First-principles data

formula	symmetry	functional	remark	formation energy [eV/atom]	expt.
La2ScYO6	P21/c	MACE-MPA-0 (machine-learned potential)	-	-3.65	-
TaW6Mo	R-3m	r²SCAN	-	-0.06	-
Sr2ZrTaO6	P4/mmm	GGA-PBEsol	-	-3.15	-
ordered AlAs0.875Sb0.125	Pm	r²SCAN	doubtful: it includes the strain energy of another functional's geometry	-0.56	-
Sr3Rh2O7	I4/mmm	GGA-PBEsol	-	-1.92	-
ordered Ga0.25Al0.75P0.5As0.5	Pmm2	GGA-PBE	-	-0.51	-
InGa4As5	R3m	MACE-MPA-0 (machine-learned potential)	-	-0.31	-
HfCl3	R-3	rSCAN	doubtful: it includes the strain energy of another functional's geometry	-1.89	HfCl3 (phase not stated): formation enthalpy -195 kcal/mol (298 K)
delta-Pd2Al3	-	LAK	doubtful: it includes the strain energy of another functional's geometry	-0.67	-
Cs3NbAl2C3	P-62m	GGA-PBEsol	doubtful: it includes the strain energy of another functional's geometry	0.53	-
Ag2CuSn	Pmm2	GGA-PBE	-	0.06	-
M'-YTaO4	P2/c	r²SCAN	doubtful: it includes the strain energy of another functional's geometry	-3.60	formation enthalpy -2067 kJ/mol (M' monoclinic, powder, 298 K, oxide melt solution calorimetry with literature oxide enthalpies)
PbHgI4	P3m1	PBEsol+D3	-	-0.91	-
HfWN2	P-6m2	r²SCAN	doubtful: it includes the strain energy of another functional's geometry	-1.06	-
Sr4GeSeTe4	R3m	MACE-MPA-0 (machine-learned potential)	-	-1.42	-
Pb2SbNbO6	Pmm2	LDA	doubtful: it includes the strain energy of another functional's geometry	-1.87	-